DFT results

PET-OMat-S (machine-learned potential) predicts that ReBC in P63mc has a Voigt–Reuss–Hill shear modulus of 176.5 GPa, an E_VRH of 456.0 GPa, a single-crystal elastic constant C11 of 668.3 GPa, a single-crystal elastic constant C12 of 98.68 GPa, a single-crystal elastic constant C13 of 249.1 GPa and a single-crystal elastic constant C33 of 812.4 GPa.

MACE-MPA-0 (machine-learned potential) predicts that SnSiO4 in Cc, no. 9 has a Voigt–Reuss–Hill shear modulus of 15.62 GPa, an E_VRH of 38.16 GPa, a ν (Hill average) of 0.222, a polycrystalline longitudinal sound velocity of 3.725 km/s, a transverse acoustic velocity vT in polycrystalline form of 2.227 km/s and a Debye temperature ΘD from the average sound velocity of 277.3 K.

MACE-MPA-0+D3(BJ) (machine-learned potential) predicts that Ta2LiRbO6 in Fm-3m, no. 225 has a Voigt–Reuss–Hill shear modulus of 115.5 GPa, an E_VRH of 288.1 GPa, a single-crystal elastic constant C11 of 407.3 GPa, a single-crystal elastic constant C12 of 81.49 GPa, a single-crystal elastic constant C44 of 91.42 GPa and a ν (Hill average) of 0.247.

r2SCAN+D3(BJ) gives ZnSiN2 in P-6m2, no. 187 a Voigt–Reuss–Hill shear modulus of 76.64 GPa, an E_VRH of 205.8 GPa, a single-crystal elastic constant C11 of 303.8 GPa, a single-crystal elastic constant C12 of 224.0 GPa, a single-crystal elastic constant C13 of 149.7 GPa and a single-crystal elastic constant C33 of 310.3 GPa.

PET-OMat-S (machine-learned potential) gives ZrTaN2 in P-6m2, no. 187 a Voigt–Reuss–Hill shear modulus of 169.8 GPa, an E_VRH of 419.8 GPa, a single-crystal elastic constant C11 of 494.7 GPa, a single-crystal elastic constant C12 of 126.6 GPa, a single-crystal elastic constant C13 of 137.2 GPa and a single-crystal elastic constant C33 of 607.3 GPa.

SevenNet-0 (machine-learned potential) predicts that L12 In3Y has a Voigt–Reuss–Hill shear modulus of 11.58 GPa, an E_VRH of 32.36 GPa, a single-crystal elastic constant C11 of 63.28 GPa, a single-crystal elastic constant C12 of 46.88 GPa, a single-crystal elastic constant C44 of 14.59 GPa and a ν (Hill average) of 0.397.

Measurements on InP (F-43m) find a shear modulus of 34.3 GPa (isotropic average of measured elastic constants). Measurements on InP (zincblende, F-43m) find a Young's modulus of 93.8 GPa (isotropic polycrystal average). LDA predicts that wurtzite InP in P63mc, no. 186 has a Voigt–Reuss–Hill shear modulus of 33.44 GPa, an E_VRH of 86.79 GPa, a single-crystal elastic constant C11 of 120.0 GPa, a single-crystal elastic constant C12 of 52.90 GPa and a single-crystal elastic constant C13 of 39.79 GPa.

SevenNet-l3i5 (machine-learned potential) gives NiIrFe2 in P2/m, no. 10 (remark: not the ground state) a Voigt–Reuss–Hill shear modulus of 81.52 GPa, an E_VRH of 223.6 GPa, a ν (Hill average) of 0.372, a polycrystalline longitudinal sound velocity of 5.648 km/s, a transverse acoustic velocity vT in polycrystalline form of 2.552 km/s and a Debye temperature ΘD from the average sound velocity of 373.9 K.

PBE gives HfSiC2 in P3m1, no. 156 a Voigt–Reuss–Hill shear modulus of 48.52 GPa, an E_VRH of 132.5 GPa, a single-crystal elastic constant C11 of 284.2 GPa, a single-crystal elastic constant C12 of 92.63 GPa and a single-crystal elastic constant C13 of 98.54 GPa.

LDA predicts that AlNaGe in F-43m, no. 216 has a Voigt–Reuss–Hill shear modulus of 36.84 GPa, an E_VRH of 89.56 GPa, a single-crystal elastic constant C11 of 111.7 GPa, a single-crystal elastic constant C12 of 22.86 GPa and a single-crystal elastic constant C44 of 32.49 GPa.

PET-MAD-S 1.6 (machine-learned potential) gives cubic perovskite CaMoO3 in Pm-3m a Voigt–Reuss–Hill shear modulus of 59.97 GPa, an E_VRH of 162.8 GPa, a single-crystal elastic constant C11 of 344.7 GPa, a single-crystal elastic constant C12 of 112.6 GPa, a single-crystal elastic constant C44 of 37.26 GPa and a ν (Hill average) of 0.357.

r2SCAN gives CoAs in P63mc, no. 186 (remark: doubtful) a Voigt–Reuss–Hill shear modulus of 37.78 GPa, an E_VRH of 101.6 GPa, an energy per atom referenced to the Pnma structure of 373.8 meV/atom, a ν (Hill average) of 0.345, a polycrystalline longitudinal sound velocity of 4.618 km/s and a transverse acoustic velocity vT in polycrystalline form of 2.249 km/s.

EAM (force field) predicts that Ti2AgCu in P4mm (remark: doubtful: it relaxed to a cell whose proportions differ from the given one's by over 8%) has a Voigt–Reuss–Hill shear modulus of 28.44 GPa, an E_VRH of 77.71 GPa, a single-crystal elastic constant C11 of 106.3 GPa, a single-crystal elastic constant C12 of 84.71 GPa, a single-crystal elastic constant C13 of 97.29 GPa and a single-crystal elastic constant C33 of 115.3 GPa.

SevenNet-l3i5 (machine-learned potential) gives BaZn4Si3 in P4/mmm a Voigt–Reuss–Hill shear modulus of 21.96 GPa, an E_VRH of 58.46 GPa, a single-crystal elastic constant C11 of 76.71 GPa, a single-crystal elastic constant C12 of 42.17 GPa, a single-crystal elastic constant C13 of 47.94 GPa and a single-crystal elastic constant C33 of 95.87 GPa.

As measured, PbTiO3 (P4mm) has a Young's modulus of 81 GPa (298 K), a C11 of 235 GPa (perovskite, 300 K, Brillouin scattering), a C12 of 90 GPa (tetragonal) and a C13 of 99 GPa (single crystal, Brillouin scattering). SCAN predicts that tetragonal PbTiO3 in P4mm (remark: doubtful: it relaxed to a cell whose proportions differ from the given one's by over 8%) has a Voigt–Reuss–Hill shear modulus of 51.10 GPa, an E_VRH of 128.0 GPa, a single-crystal elastic constant C11 of 252.6 GPa, a single-crystal elastic constant C12 of 97.29 GPa and a single-crystal elastic constant C13 of 75.98 GPa.

MACE-MPA-0 (machine-learned potential) predicts that Zn2MgSe3 in P3m1, no. 156 has a Voigt–Reuss–Hill shear modulus of 22.12 GPa, an E_VRH of 58.18 GPa, a single-crystal elastic constant C11 of 88.95 GPa, a single-crystal elastic constant C12 of 37.63 GPa, a single-crystal elastic constant C13 of 30.69 GPa and a single-crystal elastic constant C33 of 96.23 GPa.